DFT results

Formula; Space group; Theory; Cell volume per atom [Å³/atom]; measured
PuAuKS3; Cmcm; r²SCAN+rVV10; 24.4; -
Ti3Se3S; P63/m; r2SCAN; 20.7; -
NiFe2Si; P4/mmm; r2SCAN; 11.2; -
Ga3CoSr2; P63/mmc; r2SCAN; 21.8; -
C6H12CuN2O4; P21/c; r²SCAN+rVV10; 8.0; volume 8.45 Å³/atom (123 K, diffraction)
CuCmOTe; P4/nmm; r2SCAN; 19.3; -
AlLa3C3; Pmma; r²SCAN+rVV10; 21.7; -
C17H21NO; P-1; r²SCAN+rVV10; 8.0; -
TlCu2HgBr6; R-3; r²SCAN+rVV10; 29.6; -
AlHf3N; Cmcm; r2SCAN; 16.6; -
LiIn2PaS6; R3; r2SCAN; 22.6; -
MgY2LaO; P4/mmm; r2SCAN; 24.1; -
TaSbO4; Cmc21; r2SCAN; 13.8; TaSbO4 (Pnna): volume 13.37 Å³/atom (diffraction)
In2Au15Sr2; R-3m; r2SCAN; 20.4; -
Y2Ni4PtAs3; P-4m2; r2SCAN; 15.9; -
TbBi; Fm-3m; r²SCAN+rVV10; 31.1; volume 30.96 Å³/atom (diffraction)
BaCa3Au; Pm-3m; r2SCAN; 41.1; -
ZrNpS4; C2/m; r²SCAN+rVV10; 25.1; -
K2GaB5O10·4H2O; C2221; r2SCAN; 10.9; volume 11.22 Å³/atom (291 K, diffraction)
RhAl2; Fd-3m; r2SCAN; 14.9; -
Ga7Mg12Ba2; P-3; r2SCAN; 23.3; -
Mn9Ca2O13; P-1; r²SCAN+U; 11.2; -
CuRuY; Cmcm; r2SCAN; 17.6; -
C18H14O; P21; r²SCAN+rVV10; 9.9; -